crystal & space group & case & functional & remark & result & measured \\
\hline
AgAu4In & C2/m, monoclinic & uniaxially strained by +1.6% along [001] & PET-OMAD-S (machine-learned potential) & - & softest optical mode frequency at q = 0 (negative if unstable) 50.57 cm-1 & - \\
Cd4HgS4Se & R3m & - & r2SCAN+SOC & doubtful: it includes the strain energy of another functional's geometry & E_form -0.69 eV/atom & - \\
Ti4CoIrAl4 & P-1 & - & LDA & doubtful: it includes the strain energy of another functional's geometry & Ti2CoAl2–Ti2IrAl2 mixing energy (C2/m endmembers as reference) 8.113 meV atom⁻¹ & - \\
ICl (iodine monochloride) & Cmcm, orthorhombic & - & PET-OMat-S+D3(BJ) (machine-learned potential) & doubtful: it relaxed to a cell whose proportions differ from the given one's by over 8% & volume 33.9 Å^3/atom & ICl (P21/c): volume = 35.72 Å³/atom (diffraction) \\
NbB & Pnma & - & LDA & - & average DOS within approximately ±0.2 eV of the Fermi level 0.215 states/eV per atom & - \\
AsCu2 & Fm-3m, cubic & - & r²SCAN & - & elastic tensor component C44 45.05 GPa; ν_VRH 0.373; polycrystalline longitudinal sound velocity 4.551 km/s; vt (polycrystal) 2.050 km/s; Debye temperature from elastic constants 278.2 K & - \\
zinc-blende cadmium selenide & - & - & PET-OMAD-S (machine-learned potential) & - & ν_VRH 0.369; polycrystalline longitudinal sound velocity 3.539 km/s; vt (polycrystal) 1.611 km/s; Debye temperature from elastic constants 177.7 K & CdSe (P63mc): Poisson's ratio = 0.37, longitudinal speed of sound = 3.86 km/s (single crystal, 300 K, piezoelectrically active mode), transverse speed of sound = 1.54 km/s (single crystal, 300 K, piezoelectrically active shear mode), Debye temperature = 181 K \\
AgTlInAlF6 & F-43m & - & LDA & - & electron effective mass 0.50 m_0 & - \\
stishovite (silica) & - & - & WC & doubtful: it includes the strain energy of another functional's geometry & structural energy difference relative to the P3121 form 78.16 meV atom⁻¹ & - \\
AgTe2Y & P2_12_12_1, orthorhombic & - & HSE06 & - & computed minimum direct energy gap 1.309 eV & - \\
MoNb4Ta & Cmmm, orthorhombic & uniaxially strained by -1% along [100] & PET-OMAD-S (machine-learned potential) & - & strain energy per atom 0.738 meV atom⁻¹; σ_uniaxial (tensile > 0) -1.386 GPa & - \\
AlGaNa2Te4 & I-42m, tetragonal & - & vdW-DF-C09 & - & volume 27.8 Å^3/atom & - \\